DFT results

Compound & Symmetry & Case & Functional & Remark & Result & observed \\
\hline
trigonal gallium aluminum arsenide GaAl$_{2}$As$_{3}$ & P3m1, no. 156 & neutral Al-site vacancy (V$_\text{Al}$) (site 1 of 2), 24-atom host supercell & PBE & - & theoretical width of the largest electronic gap close to E$_{F}$ 0.791 eV; theoretical occupied-unoccupied gap 0.000 eV & - \\
orthorhombic strontium calcium titanium oxide SrCaTi$_{2}$O$_{6}$ & Cmcm, no. 63 & Fe incorporated on the Ti sublattice (Fe$_\text{Ti}$), Fe doping level: 25% & HSE06 & doubtful: the run may have ended in a false, metastable or unconverged electronic or spin state & theoretical width of the largest electronic gap close to E$_{F}$ 1.840 eV; theoretical occupied-unoccupied gap 1.840 eV; total spin magnetic moment of the cell 2 μB; largest single-site spin moment (m$_{max}$) 1.928 μB & - \\
WSSe & - & two-dimensional (2D) nanosheet & HSE06@PBE & - & theoretical width of the largest electronic gap close to E$_{F}$ 2.275 eV; theoretical occupied-unoccupied gap 2.275 eV & - \\
4H-silicon carbide & - & neutral C-site vacancy (V$_\text{C}$) (site 1 of 2), 72-atom host supercell & PBEsol & doubtful & theoretical width of the largest electronic gap close to E$_{F}$ 1.271 eV & undoped SiC (4H, P63mc): band gap = 3.26 eV (indirect) \\
trigonal hafnium tin sulfide Hf$_{2}$SnS$_{6}$ & P$\bar{3}$m1, no. 164 & neutral S-site vacancy (V$_\text{S}$) (site 1 of 3), 36-atom host supercell & LDA & doubtful: the moment doesn't fit the electron count, so bands are partly filled on this k-mesh & theoretical width of the largest electronic gap close to E$_{F}$ 0.718 eV; theoretical occupied-unoccupied gap 0.000 eV & - \\
YSc2InN4 & I-4m2 & - & HSEsol & - & theoretical width of the largest electronic gap close to E$_{F}$ 1.694 eV; theoretical occupied-unoccupied gap 1.694 eV & - \\
monoclinic hafnium titanium chloride HfTiCl$_{8}$ & P2, no. 3 & - & PBE+D3(BJ) & - & theoretical width of the largest electronic gap close to E$_{F}$ 2.321 eV; theoretical occupied-unoccupied gap 2.321 eV & - \\
HfGeSi2O8 & Pmm2 & neutral O vacancy (site 4 of 8), 24-atom cell & HSE06@PBE & - & theoretical width of the largest electronic gap close to E$_{F}$ 3.261 eV; theoretical occupied-unoccupied gap 3.261 eV & - \\
orthorhombic magnesium orthogermanate (Mg$_{2}$GeO$_{4}$) & Imma, no. 74 & neutral O-site vacancy (V$_\text{O}$) (site 4 of 4), 28-atom host supercell & HSE06@PBE & - & theoretical width of the largest electronic gap close to E$_{F}$ 3.449 eV; theoretical occupied-unoccupied gap 3.449 eV & Mg2GeO4 (spinel, Fd-3m): optical gap = 5.1 eV (film, spectroscopic ellipsometry) \\
tetragonal Hf$_{2}$SnSiO$_{8}$ & I$\bar{4}$m2, no. 119 & - & revTPSS & - & theoretical width of the largest electronic gap close to E$_{F}$ 3.682 eV; theoretical occupied-unoccupied gap 3.682 eV & - \\
hexagonal boron nitride (BN) & P$\bar{6}$m2, no. 187 & neutral N self-interstitial (N$_\text{i}$), 48-atom host supercell & HSE06 & - & theoretical width of the largest electronic gap close to E$_{F}$ 4.753 eV; theoretical occupied-unoccupied gap 0.000 eV; total spin magnetic moment of the cell 1 μB; largest single-site spin moment (m$_{max}$) 0.159 μB & undoped BN (P-6m2): optical gap = 6.04 eV (deep-UV cryogenic micro-photoluminescence of the exciton) \\
Mo4S2SeTe5 & Pm & - & HSE03 & - & theoretical width of the largest electronic gap close to E$_{F}$ 0.849 eV; theoretical occupied-unoccupied gap 0.849 eV & - \\
W2SSe3 & P3m1 & neutral Se-on-W antisite (next to 6 Se), 24-atom cell & HSE06 & - & theoretical width of the largest electronic gap close to E$_{F}$ 0.449 eV; theoretical occupied-unoccupied gap 0.000 eV & - \\
rhombohedral Si$_{3}$Ge$_{7}$ & R3m, no. 160 & - & PBEsol & - & theoretical width of the largest electronic gap close to E$_{F}$ 0.468 eV; theoretical occupied-unoccupied gap 0.468 eV & - \\
SiGe3N4O2 & P1 & - & PBEsol & - & theoretical width of the largest electronic gap close to E$_{F}$ 3.236 eV; theoretical occupied-unoccupied gap 3.236 eV & - \\
monoclinic yttrium scandium indium nitride Y$_{2}$Sc$_{3}$InN$_{6}$ & Pm, no. 6 & neutral N-site vacancy (V$_\text{N}$) (site 6 of 6), 36-atom host supercell & HSEsol & - & theoretical width of the largest electronic gap close to E$_{F}$ 1.142 eV; theoretical occupied-unoccupied gap 0.306 eV; total spin magnetic moment of the cell 1 μB; largest single-site spin moment (m$_{max}$) 0.065 μB & - \\